crystal; space group; functional; maximum phonon wavenumber [cm⁻¹]; centroid of the phonon DOS [cm⁻¹]; Debye temperature from the first moment of the phonon density of states [K]; largest phonon band gap [cm⁻¹]; vibrational zero-point energy [meV atom⁻¹]; specific heat c_v at 298 K [J/(g K)]; measured
NdNiAl; P-62m, #189; r²SCAN; 322; 157; 301; 39; 29.2; 0.308; -
C15 NbCr2; -; r²SCAN; 408; 214; 410; 0; 39.7; 0.346; Debye temperature = 454 K